DFT results

r²SCAN run on Sb2S2Te (I4/mmm) finished: density = 5.629 g/cc, mean nearest-neighbour distance = 2.856 Å, unit cell dimension a = 4.504 Å, lattice parameter c = 12.66 Å, avg. NN distance at the Sb site (5 neighbors) = 2.828 Å
MACE-MPA-0 (machine-learned potential) run on NdCoAl4 (Pmma) finished: average volume per atom = 17.7 Å³ per atom
rVV10 run on ordered W0.25Mo0.75O3 (Pm), uniaxial ε_[100] = +1.5%, ε_⊥ = 0 finished: CBM effective mass = 1.13 m_e
r2SCAN+rVV10 run on BiVSe4 (Cm) finished: density of states within about 0.2 eV of the Fermi energy = 0.493 states/eV per atom, spin polarization around the Fermi energy = 8.71 %, maximum site-projected spin moment = 1.043 Bohr magnetons
HSE run on ZnAs (Pbca) (remark: doubtful: the k-points may have missed a band edge, or a crossing of bands) finished: calculated minimum direct band gap = 1.305 eV
MACE-MPA-0 (machine-learned potential) run on CuSe (cupric selenide) (P6_3mc) finished: average volume per atom = 21.2 Å³ per atom [expt.: CuSe (P63/mmc): volume = 19.31 Å³/atom (diffraction)]
GGA-PBE run on Mg2TiGeO6 (R3), (0001) biaxial strain, ε = -1.6% finished: average volume per atom = 10.1 Å³ per atom
GGA-PBE run on ZrAs (zirconium monoarsenide) (P6_3/mmc), wurtzite starting geometry finished: ΔH_f = -0.85 eV per atom